## Au₃Ag₄In₅ [No. 8]
SCAN results
electronic DOS in a window of about ±0.4 eV centered on the Fermi energy: 0.279 states/eV per atom

## Ti4Si3Ge [P2/m], neutral Ge-on-Si antisite (site 3 of 3), 32-atom cell
AM05 results
electronic DOS in a window of about ±0.4 eV centered on the Fermi energy: 0.575 states/eV per atom

## TiMoN₂ [No. 156]
GGA-PBE results
electronic DOS in a window of about ±0.4 eV centered on the Fermi energy: 0.491 states/eV per atom
DOS spin polarization near E_F: -3.77 %
maximum site-projected spin moment: 0.234 μ_B

## Pt₄GeSi₃ [No. 6], neutral silicon-on-platinum antisite defect (site 4 of 4), 32-atom cell
GGA-PBEsol results
electronic DOS in a window of about ±0.4 eV centered on the Fermi energy: 0.295 states/eV per atom

## AuCuSn₂ [No. 156], indium atom occupying a tin lattice site (site 1 of 6), 5.56% In
GGA-PBEsol results
electronic DOS in a window of about ±0.4 eV centered on the Fermi energy: 0.319 states/eV per atom

## YCuAsP [P4/nmm]
LDA results
electronic DOS in a window of about ±0.4 eV centered on the Fermi energy: 0.225 states/eV per atom

## HfZrTi₂N₄ [No. 47], niobium atom occupying a zirconium lattice site, 1 in 4
GGA-PBEsol results
electronic DOS in a window of about ±0.4 eV centered on the Fermi energy: 0.386 states/eV per atom

## CaCo₂As₂ [No. 139]
GGA-PBEsol results
electronic DOS in a window of about ±0.4 eV centered on the Fermi energy: 0.649 states/eV per atom
DOS spin polarization near E_F: 8.27 %
maximum site-projected spin moment: 0.601 μ_B
observed: ordered moment 0.37 μB (for Co, 10 K, saturation magnetisation)